Calculated properties

According to derived from a calculation of effective masses (r2SCAN on HSE06+D3's structure, without spin-orbit coupling), trigonal GaSe in No. 164 has a mean in-plane effective mass of electrons m_e* of 0.15 m₀.
At the r2SCAN level, ThSi2-type BaGe₂ shows a fraction of incident solar radiation absorbed by a flat surface of 50 %, a LSPR quality factor −ε′/ε″ (λ = 300 nm) of 0.20, a reflectivity R(λ = 300 nm) of 46 %, a daylight transmittance at a film thickness of 10 nm of 45 %, a reflectivity difference ΔR between polarisations at λ = 300 nm of 9 points and a ratio of the second-largest to the largest principal plasma energy of 1.
According to HSE06+D3, rhombohedral SnAsI in No. 160 has a V/N of 32 A^3/atom.
According to r2SCAN, hexagonal Mg₂PtGe in No. 194 has a V/N of 18 A^3/atom.
According to PBEsol, Hf2Cu in I4/mcm has an ω_log of 7.8 meV, a London magnetic penetration depth of the defect-free crystal of 82 nm, a clean-limit coherence length of 17 nm, a superconducting gap variation over the Fermi surface of 33 % and a product λ⟨ω²⟩ of EPC constant and mean square phonon frequency of 141 meV².
According to r2SCAN+rVV10, orthorhombic Tl₂BiF₅ in No. 38 has a magnetic moment of 0.0 μ_B/atom.
According to the Bethe-Salpeter equation (on r2SCAN's bands), tetragonal SnN₂H₂ in No. 122 has a S_1 exciton binding energy (BSE) of 0.339 eV, a first bright exciton energy above S_1 of 0.000 meV, a total oscillator strength of the lowest bright exciton of 0.64 per nm³ and a singlet–triplet energy gap ΔE_ST of 62.8 meV.
In experiments on CaTiO3 (Pnma), the volume is 11.18 Å³/atom (diffraction). At the r2SCAN+U level, orthorhombic CaTiO₃ in No. 62 shows a V/N of 11 A^3/atom.
According to G₀W₀@r2SCAN (with r2SCAN's spin-orbit coupling added), SbTeI in C2/m has a calculated lowest direct energy gap at the G0W0 level including spin–orbit interaction of 1.60 eV and a lowest direct bandgap relative to the fundamental bandgap (one-shot GW with spin-orbit interaction) of 0.32 eV.
According to r2SCAN+rVV10, trigonal CdSnTeO₆ in No. 149 has a magnetic moment of 0.0 μ_B/atom.
According to r2SCAN+rVV10, Ag2IF·H2O in P21 has a magnetic moment of 0.0 μ_B/atom.
According to r2SCAN+rVV10, orthorhombic K₂CuBi in No. 63 has a heat of formation of -0.3 eV/atom.